Simulation summary

GaB5N4P2 (Amm2); PBE0@PBE; computed smallest direct gap: 1.924 eV
tetragonal Zr2BaPbO6 (P4/mmm, #123), +1% uniaxial deformation along [100]; PBEsol; computed smallest direct gap: 3.388 eV
K2MgSnF6 (Fm-3m), at 5 GPa; B3LYP; computed smallest direct gap: 5.754 eV
monoclinic Sn2CdGeO4 (Cm, #8), under 3 GPa pressure; rev-vdW-DF2; computed smallest direct gap: 0.842 eV
GeSb2S2Te2 (R3m), on the lattice of SnSb2S2Te2; HSE06 (remark: doubtful: the step to a band edge, which was taken from another method's bands, may not hold here); computed smallest direct gap: 0.231 eV
monoclinic SnGe3O8 (C2/m, #12), lattice fixed to that of SnSi3O8; PBE0@PBE; computed smallest direct gap: 6.268 eV
hexagonal CdS (P63mc, #186); optB88-vdW; computed smallest direct gap: 0.902 eV; vs lab value: CdS (zincblende, F-43m): band gap = 2.4 eV (300 K, direct)
Pd3P2S8 (P-3m1), -1.5% biaxial strain in the (0001) plane; rev-vdW-DF2; computed smallest direct gap: 1.469 eV
scheelite-type ZrGeO4, +0.75% uniaxial deformation along [001]; HSE06@PBE; computed smallest direct gap: 6.123 eV
orthorhombic ZnMg2Se2S (Cmc21, #36); HSE06@PBE; computed smallest direct gap: 3.489 eV
monoclinic PtZrS2Se2 (P2/m, #10); r2SCAN+D3(BJ)-ATM; computed smallest direct gap: 0.930 eV
tetragonal TaBiLaKO6 (P4mm, #99); r2SCAN+rVV10; computed smallest direct gap: 2.034 eV
2H delafossite GaCuO2; PBE; computed smallest direct gap: 1.369 eV; vs lab value: GaCuO2 (Pna21): band gap = 1.47 eV (powder, diffuse reflectance absorption edge)
rutile HfO2; GW (G0W0@LDA); computed smallest direct gap: 5.803 eV; vs lab value: HfO2 (monoclinic, P21/c): smallest direct gap = 5.61 eV (powder, 300 K, diffuse reflectance)
monoclinic InSc5N6 (P2/m, #10); HSE06; computed smallest direct gap: 1.558 eV
cubic PdCs2F6 (Fm-3m, #225); SCAN; computed smallest direct gap: 3.003 eV